Calculated properties

[r²SCAN] orthorhombic BaZnSb₂ (space group No. 44): energy of formation = -0.8 eV per atom
[r²SCAN] hexagonal Nb₂OsAl₃ (space group No. 194): ratio of the density of states at the Fermi level to its mean on the fuller side = 0.72, mean density of states on the fuller side = 0.77 per eV per atom
[PBE] orthorhombic LuIrAl (space group No. 62): density = 11.74 g/cm³, energy above competing phases = -107 meV/atom, cohesive energy = 5.94 eV/atom, states at Fermi level = 0.54 per eV per atom
[r²SCAN] tetragonal Na₂Ta₂W₇H₁₁ (space group No. 119): net moment = 0.0 μB per atom
[r²SCAN] monoclinic Sr₂CaMoO₆ (space group No. 14): calculated band gap = 2.8 eV [experimental value: optical gap = 2.7 eV (at room temperature, from the onset of optical absorption)]
[r²SCAN+U] orthorhombic ZnNiF₄ (space group No. 65): largest atomic moment = 1.75 μB, magnetisation = 0.00 T, lead of parallel spins over the best other order = -1 meV per magnetic atom
[HSE06] hexagonal NaLi₂P (space group No. 194): calculated band gap = 1.9 eV
[PBE] Ag3TaSe4 (space group I-42m): density = 6.20 g/cm³, cohesive energy = 3.60 eV/atom
[G0W0@r²SCAN, before the exciton] orthorhombic K₃SbS₄ (space group No. 36): calculated band gap by G0W0, before the exciton = 4.34 eV
[r²SCAN] tetragonal CsRbS (space group No. 129): net moment = 0.0 μB per atom
[r²SCAN] monoclinic LiB₆C (space group No. 12): net moment = 0.0 μB per atom
[PBE] TbMnSi2 (space group Cmcm) (remark: 4f moments left out): net moment = 0.5 μB per atom